First-principles data

orthorhombic dinickel silicide, -1.5% biaxial strain in the (100) plane by PET-MAD-S 1.6 (machine-learned potential) => average volume per atom 10.4 Å³/atom; vs experiment: unstrained Ni2Si (Pnma): volume = 10.92 Å³/atom (diffraction)
rhombohedral Sc4Co2Cu [R-3m] by GAM (remark: doubtful: it relaxed to a cell whose proportions differ from the given one's by over 8%) => average volume per atom 17.9 Å³/atom